DFT results

We ran SCAN on Mo₃Ni (Pm3̄m, #221) (cell parameters taken from Fe₃Ni) and found that its total magnetic moment per atom is 0.00 μB per atom.
When C15 YRh₂ ((001) plane strained biaxially by -2.25%) is calculated with r2SCAN meta-GGA (remark: doubtful: the k-mesh, or the interpolation on it, may be too coarse), the density of states within about 0.2 eV of the Fermi energy is 0.512 states/eV per atom.
When Hf₂Mo₂CN (Cmmm, #65) ((010) plane strained biaxially by +3%) is calculated with WC, the density of states within about 0.2 eV of the Fermi energy is 0.660 states/eV per atom.
We ran SCAN on Al₂NP (P3m1, #156) (remark: doubtful: it includes the strain energy of another functional's geometry) and found that its enthalpy of formation is -0.86 eV per atom.
We ran WC on Ta4GeC3 (P-43m) and found that its density of states within about 0.2 eV of the Fermi energy is 0.367 states/eV per atom.
We ran HSE06@PBE on Cd₈SSe₇ (Pm, #6) and found that its calculated direct gap E_g,dir is 1.568 eV.
We ran DFT (PBEsol) on In3AlN4 (R-3m) and found that its second-order elastic constant C33 is 400.6 GPa, its second-order elastic constant C44 is 106.4 GPa, its Hill-averaged Poisson ratio is 0.261, its isotropic aggregate V_P is 6.660 km s⁻¹, its v_t (polycrystal) is 3.785 km s⁻¹ and its θ_D from the mean sound velocity is 555.2 K.
When antifluorite K₂Se is calculated with WC (remark: without LO-TO splitting), the highest Γ-point phonon frequency is 120 1/cm.
We ran optB88-vdW on BN (P-6m2) (+2% biaxial strain in the (0001) plane) and found that its V/N is 9.2 Å³ per atom. Experimentally, unstrained BN (F-43m) has a volume of 5.91 Å³/atom (diffraction).
We ran HSE06@PBE on a 2D sheet of GeGaSbSe₄ and found that its calculated direct gap E_g,dir is 0.633 eV.
When Ga3P2As (Imm2) (on the lattice of In3P2As) is calculated with DFT (PBEsol), the bulk modulus K is 21 GPa.
When RhAgSi₂ (Pmn2₁, #31) (at 6 GPa) is calculated with DFT (PBEsol), the unit cell dimension a is 3.345 Å, the cell parameter along the b axis is 5.571 Å, the lattice constant c is 6.155 Å, the theoretical density is 7.729 g/cm^3, the average nearest-neighbour interatomic distance is 2.402 Å and the ⟨d_NN⟩ (Rh site, 9-fold coordination) is 2.599 Å.